[DFT-r2SCAN] tetragonal YbCl2 in P4_2/mnm, no. 136: cell volume per atom = 28.4 Å³/atom [experimental value: YbCl2 (Pbca): volume = 25.61 Å³/atom (diffraction)]
[r²SCAN+rVV10] tetragonal CsNaTe in P4/nmm, no. 129: cell volume per atom = 39.5 Å³/atom
[LAK] rhombohedral Li7P5 in R3m, no. 160: cell volume per atom = 16.9 Å³/atom
[DFT-r2SCAN] orthorhombic BaFe2O4 in Fmmm, no. 69: cell volume per atom = 16.4 Å³/atom [experimental value: BaFe2O4 (Cmc21): volume = 15.47 Å³/atom (diffraction)]
[DFT-r2SCAN] tetragonal La2Co2GaSi in P4mm, no. 99: cell volume per atom = 20.8 Å³/atom
[DFT-r2SCAN] monoclinic PtI3Cl in Cc, no. 9: cell volume per atom = 37.0 Å³/atom
[r²SCAN+U+rVV10] RbCrF3 in P3121: cell volume per atom = 14.9 Å³/atom
[DFT-r2SCAN] LuOsGe in P-62m: cell volume per atom = 17.9 Å³/atom
[DFT-r2SCAN] hexagonal Sc5Sn3 in P6_3/mcm, no. 193: cell volume per atom = 23.4 Å³/atom [experimental value: volume = 22.85 Å³/atom (diffraction)]
[rev-vdW-DF2] orthorhombic CsAuTe in Pmma, no. 51: cell volume per atom = 39.4 Å³/atom [experimental value: volume = 39.55 Å³/atom (diffraction)]
[r²SCAN+D4] Bi3Al2Te3Br6Cl3 in Cm, no spin: cell volume per atom = 35.5 Å³/atom
[DFT-r2SCAN] Mn4SnBi3 in Pmm2: cell volume per atom = 23.4 Å³/atom
[DFT-r2SCAN] rhombohedral Co9P in R32, no. 155: cell volume per atom = 10.8 Å³/atom
[DFT-PBE] cubic Ti6CoRh in Pm-3, no. 200: cell volume per atom = 15.4 Å³/atom
[DFT-r2SCAN] monoclinic Pt11In5 in P2/m, no. 10: cell volume per atom = 16.5 Å³/atom
[r²SCAN+rVV10] monoclinic Zr5S9F2 in Cm, no. 8: cell volume per atom = 21.5 Å³/atom
[r²SCAN+U] rhombohedral FeGaO3 in R3m, no. 160: cell volume per atom = 10.5 Å³/atom
[DFT-r2SCAN] trigonal Th3Zr2Pt5Sn5 in P3m1, no. 156: cell volume per atom = 23.8 Å³/atom
[r²SCAN+rVV10] tetragonal CuBeS2 in P-4m2, no. 115: cell volume per atom = 15.6 Å³/atom
[DFT-HSE06] HgZnGeS4 in I-4: cell volume per atom = 23.6 Å³/atom
[DFT-r2SCAN] Ba(ClO4)2 in Fddd: cell volume per atom = 13.9 Å³/atom [experimental value: volume = 13.84 Å³/atom (298 K, diffraction)]
[DFT-r2SCAN] tetragonal Cs2CdTl7 in P4_2/mcm, no. 132: cell volume per atom = 36.2 Å³/atom
[DFT-PBE] tetragonal ThPdPtGe2 in P4/nmm, no. 129: cell volume per atom = 19.3 Å³/atom
[DFT-HSE06] rhombohedral ordered W0.5Mo0.5O3 in R3m, no. 160: cell volume per atom = 14.0 Å³/atom